First-principles data

In experiments on KClO4 (Pnma), the band gap is 6.0 eV (approximate value). When perchlorate of potash (KClO4) (space group I4_1/a, no. 88) is calculated with PBE0, the theoretical band-gap energy is 8.48 eV.
We ran r2SCAN on scandium ruthenium carbide (Sc3RuC4) (space group Immm, no. 71) and found that its mass density is 5.11 g cm⁻³, its E_compound − E_competing phases is -90 meV/atom and its D(E_F) is 0.32 per eV per atom.
We ran r²SCAN+rVV10 on BaNi2BeGe (space group Pnma) and found that its theoretical band-gap energy is 0.00 eV.
When lead mercury sulfide (Pb3Hg2S5) (space group Cmcm, no. 63) is calculated with r2SCAN, the mass density is 7.32 g cm⁻³, the E_compound − E_competing phases is 20 meV/atom and the cohesive energy is 2.89 eV atom⁻¹.
When rubidium niobium chloride (RbNbCl3) (space group P6_3/mmc, no. 194) is calculated with r²SCAN+rVV10, the ΔE_f is -1.76 eV atom⁻¹.
We ran r2SCAN on Rb2CuF4 (space group Cmce) and found that its ΔE_f is -2.55 eV atom⁻¹.
When lithium silver selenide (Li7Ag5Se6) (space group C2, no. 5) is calculated with r2SCAN, the cell volume per atom is 19.4 Å³ per atom.
When mercury monobromide (HgBr) (space group I4/mmm, no. 139) is calculated with r²SCAN+rVV10, the static dielectric constant ε_0 is 14.0.
When the K-Au-Pb compound K3AuPb4 (space group Pmmn, no. 59) is calculated with r²SCAN+rVV10, the mass density is 6.47 g cm⁻³, the E_compound − E_competing phases is -6 meV/atom and the cohesive energy is 2.69 eV atom⁻¹.
We ran PBE on lanthanum palladium phosphide (LaPdP) (space group P6_3/mmc, no. 194) and found that its mass density is 7.20 g cm⁻³, its E_compound − E_competing phases is -105 meV/atom, its cohesive energy is 5.13 eV atom⁻¹ and its D(E_F) is 0.20 per eV per atom.
We ran r2SCAN on the Ni-Ir-Be compound NiIrBe (space group I4mm, no. 107) (remark: the magnetic order is undecided) and found that its magnetic moment is 0.27 μB/atom.
When magnesium zinc technetium oxide (MgZnTcO4) (space group Imm2, no. 44) is calculated with r2SCAN, the max. atomic moment is 1.32 μ_B, the saturation magnetization is 0.00 T and the energy by which FM order is favored over the best competing order is -123.6 meV per magnetic atom.
When SrIrIn2 (space group Cmcm) is calculated with r2SCAN, the shear modulus is 27 GPa and the elastic modulus is 71 GPa.
We ran r2SCAN on potassium copper vanadium selenide (KCuVSe3) (space group Cmcm, no. 63) and found that its ΔE_f is -0.88 eV atom⁻¹.
We ran r2SCAN on aluminum rhodium fluoride (AlRhF8) (space group C2/m, no. 12) and found that its theoretical band-gap energy is 0.72 eV.
We ran r2SCAN on YbPt2 (space group P6/mmm) and found that its mass density is 15.09 g cm⁻³, its E_compound − E_competing phases is 147 meV/atom, its cohesive energy is 5.44 eV atom⁻¹ and its D(E_F) is 1.55 per eV per atom.
When Cu2AlBS4 (space group I-4, no. 82) is calculated with HSE06, the theoretical minimum direct energy gap is 3.02 eV, the mass density is 3.72 g cm⁻³ and the E_compound − E_competing phases is 12 meV/atom.
Experiment gives RbAuCl4 (layered ABX4 type, monoclinic, C2/c) an optical gap of 2.37 eV (powder absorption spectroscopy). We ran r²SCAN+rVV10 on rubidium tetrachloroaurate(III) (RbAuCl4) (space group I4/mcm, no. 140) and found that its theoretical band-gap energy is 1.88 eV.
We ran r2SCAN on neodymium orthoarsenate (NdAsO4) (space group I4_1/amd, no. 141) (remark: 4f moments left out) and found that its magnetic moment is 0.00 μB/atom.
When strontium cobalt zirconium oxide (Sr2CoZr2O7) (space group Cmcm, no. 63) is calculated with r²SCAN+U, the max. atomic moment is 2.50 μ_B, the saturation magnetization is 0.00 T and the energy by which FM order is favored over the best competing order is -9 meV per magnetic atom.
We ran HSEsol on potassium lithium indium telluride (K2Li3InTe4) (space group Pmc2_1, no. 26) and found that its ΔE_f is -1.04 eV atom⁻¹.
As measured, FeF3 (R-3c) has a volume of 12.98 Å³/atom (diffraction). When ferric fluoride (FeF3) (space group I4/mcm, no. 140) is calculated with r²SCAN+U, the cell volume per atom is 13.9 Å³ per atom.
When manganese rhodium phosphide (MnRhP) (space group Pnma, no. 62) is calculated with r2SCAN, the mass density is 7.82 g cm⁻³, the E_compound − E_competing phases is -54 meV/atom, the cohesive energy is 4.77 eV atom⁻¹ and the D(E_F) is 0.36 per eV per atom.
When cesium cobalt oxide (Cs2Co2O5) (space group P6_3, no. 173) is calculated with r²SCAN+U, the ΔE_f is -1.20 eV atom⁻¹.
We ran r²SCAN+U on beryllium aluminum oxide (Be6Al2O9) (space group Cm, no. 8) and found that its ΔE_f is -3.02 eV atom⁻¹.
We ran r²SCAN+U+rVV10 on AgPdMoCl6 (space group P312) and found that its mass density is 4.23 g cm⁻³ and its E_compound − E_competing phases is 30 meV/atom.
When LiUF6 (space group R-3) is calculated with r²SCAN+rVV10, the cell volume per atom is 13.2 Å³ per atom.
We ran r2SCAN on yttrium magnesium nitride (Y2Mg3N4) (space group P3m1, no. 156) and found that its mass density is 4.19 g cm⁻³, its E_compound − E_competing phases is 58 meV/atom and its cohesive energy is 4.94 eV atom⁻¹.
We ran r2SCAN on Ca3Mn2P2F4 (space group I4/mmm) and found that its max. atomic moment is 3.59 μ_B, its saturation magnetization is 0.00 T and its energy by which FM order is favored over the best competing order is -544 meV per magnetic atom.
When SbAsCl3F5 (space group P21/m) is calculated with r²SCAN+D4, the mass density is 3.28 g cm⁻³ and the E_compound − E_competing phases is 16 meV/atom.
When scandium beryllium phosphide (ScBeP) (space group P6_3/mmc, no. 194) is calculated with r2SCAN, the cell volume per atom is 13.7 Å³ per atom.
When cobalt chromium fluoride (Co3Cr2F15) (space group Pnma, no. 62) is calculated with r²SCAN+U, the cell volume per atom is 12.1 Å³ per atom.